First-principles data

PBE run on CdSnGe2O7 in C2 finished: formation energy per atom = -1.55 eV atom⁻¹
PBE+D3(BJ) run on Al4P3As in R3m (remark: doubtful: it includes the strain energy of another functional's geometry) finished: formation energy per atom = -0.53 eV atom⁻¹
r2SCAN run on TaAsO5 in C2/c finished: formation energy per atom = -2.24 eV atom⁻¹
MACE-MPA-0 (machine-learned potential) run on CsAg3Cl4 in Pm-3m, cubic finished: formation energy per atom = -0.71 eV atom⁻¹
PBE run on Ru3Cu in P-6m2, hexagonal finished: formation energy per atom = 0.11 eV atom⁻¹
LDA run on Si3H in P-3m1, trigonal, freestanding sheet, 1 layer finished: formation energy per atom = 0.03 eV atom⁻¹
SCAN run on K2PtSi2 in P-3m1, trigonal (remark: doubtful: it includes the strain energy of another functional's geometry) finished: formation energy per atom = -0.06 eV atom⁻¹
BLYP run on Cd4Te3Se in P-43m finished: formation energy per atom = -0.53 eV atom⁻¹
PBE run on TiNi4As2 in P4_2/mnm, tetragonal (remark: doubtful: it includes the strain energy of another functional's geometry) finished: formation energy per atom = -0.37 eV atom⁻¹
PBE run on SrZrNb2O8 in C2, monoclinic finished: formation energy per atom = -2.96 eV atom⁻¹
PET-MAD-S 1.6 (machine-learned potential) run on SnBiSbTe4, freestanding sheet finished: formation energy per atom = -0.21 eV atom⁻¹
r2SCAN run on YSc2In2N5 in C2/m, monoclinic finished: formation energy per atom = -1.21 eV atom⁻¹
PBE run on fluorite-type CoSi2 in Fm-3m (remark: doubtful: it includes the strain energy of another functional's geometry) finished: formation energy per atom = -0.45 eV atom⁻¹ [observed: formation enthalpy = -23.6 kcal/mol (CaF2 type, 298 K)]
vdW-DF-cx run on Ta3NbV2N6 in P321, trigonal (remark: doubtful: it includes the strain energy of another functional's geometry) finished: formation energy per atom = -1.32 eV atom⁻¹
MACE-MPA-0+D3(BJ) (machine-learned potential) run on Bi2InSbTe6 in Pm, monoclinic, freestanding sheet, 1 layer finished: formation energy per atom = -0.12 eV atom⁻¹
PBEsol run on PbSiGeC in I2_12_12_1, orthorhombic finished: formation energy per atom = 0.58 eV atom⁻¹
revTPSS run on cubic CsSnCl3 in Pm-3m (remark: doubtful: it includes the strain energy of another functional's geometry) finished: formation energy per atom = -1.49 eV atom⁻¹
PBE+D3(BJ) run on Rb2ClI in P4/mmm (remark: doubtful: it includes the strain energy of another functional's geometry) finished: formation energy per atom = -1.90 eV atom⁻¹
rVV10 run on SnSb2Te4 in R-3m, rhombohedral finished: formation energy per atom = -0.18 eV atom⁻¹ [observed: formation enthalpy = -143.6 kJ/mol (powder, 298 K, EMF of concentration cells)]
PBEsol+D3(BJ) run on Cs3RbLi2In2Cl12 in R3m, rhombohedral (remark: doubtful: it includes the strain energy of another functional's geometry) finished: formation energy per atom = -1.84 eV atom⁻¹
PBE run on ZrSiSe in P4/nmm, tetragonal (remark: doubtful: it includes the strain energy of another functional's geometry) finished: formation energy per atom = -1.10 eV atom⁻¹
PET-OMat-S (machine-learned potential) run on NbSe2 in P6_3/mmc, hexagonal (remark: doubtful: it includes the strain energy of another functional's geometry) finished: formation energy per atom = -0.82 eV atom⁻¹
r2SCAN run on CrPd3Co2O6 in C2/m (remark: doubtful: it includes the strain energy of another functional's geometry) finished: formation energy per atom = -1.29 eV atom⁻¹
PBE run on VW3Si8 in Immm, orthorhombic finished: formation energy per atom = -0.37 eV atom⁻¹